With r2SCAN meta-GGA, we obtain for trigonal Ba3Al2HfO8 (P-3m1) an avg. Bader charge (Ba) of 1.57 e, an avg. Bader charge (Al) of 2.54 e, an avg. Bader charge (Hf) of 2.71 e and an avg. Bader charge (O) of -1.56 e. Calculations on rhombohedral La2PS (R-3m) with r2SCAN+rVV10 yield a plasma energy of 4.37 eV, a root-mean-square Fermi velocity of 7.35 ×10⁵ m/s, a product of electrical resistivity ρ and carrier mean free path λ of 19.5 ×10⁻¹⁶ Ω m², a ħω_p,min of 4.29 eV, a largest principal plasma frequency of 4.52 eV and an electrical resistivity times electron mean free path (ρ·λ) for transport along the best axis of 18.1 ×10⁻¹⁶ Ω m². Calculations on orthorhombic Cs2Li3GaO4 (Ibam) with r2SCAN meta-GGA yield a principal EFG component V_zz at the Cs site of -4.65 ×10²¹ V/m², a Cs quadrupolar asymmetry parameter η_Q of 0.13, a Cs quadrupolar coupling constant C_Q (absolute value) of 0.386 MHz, a highest-frequency Cs NQR line of 0.083 MHz, a principal EFG component V_zz at the Ga site of 7.28 ×10²¹ V/m² and a Ga quadrupolar asymmetry parameter η_Q of 0.01. Calculations on Li3CuO2 (Ibam) with r2SCAN shifted to the HSE06 gap yield a threshold energy for direct absorption of 1 per micrometer of 3.42 eV, a computed absorption onset relative to the band gap of 0.28 eV, a threshold energy for direct absorption of 10 per micrometer of 4.58 eV, an α_direct at λ = 589 nm of 0.00 per μm and a theoretical maximum power conversion efficiency of a 0.5 μm thick solar cell from direct absorption of 1.7 %. Calculations on monoclinic LiRuF4 (P21/c) with r2SCAN meta-GGA yield a principal EFG component V_zz at the Li site of 0.117 ×10²¹ V/m², a Li quadrupolar asymmetry parameter η_Q of 0.21, a Li quadrupolar coupling constant C_Q (absolute value) of 0.113 MHz, a highest-frequency Li NQR line of 0.057 MHz, a principal EFG component V_zz at the Ru site of -15.4 ×10²¹ V/m² and a Ru quadrupolar asymmetry parameter η_Q of 0.63. With r2SCAN meta-GGA, we obtain for Co2RhS4 (Imma) an E above hull of 6 meV per atom, a cohesive energy of 4.39 eV/atom and a calculated density of 5.16 g/cm3. Calculations on trigonal Sc4Pt2Cu3 (P-3m1) with r2SCAN meta-GGA yield an avg. Bader charge (Sc) of 1.56 e, an avg. Bader charge (Pt) of -2.08 e and an avg. Bader charge (Cu) of -0.70 e. Measurements on SrAl2O(BO3)2 (R32) find a volume of 13.84 Å³/atom (diffraction). Calculations on rhombohedral SrAl2O(BO3)2 (R32) with r2SCAN meta-GGA yield a cell volume per atom of 13.9 Å3/atom.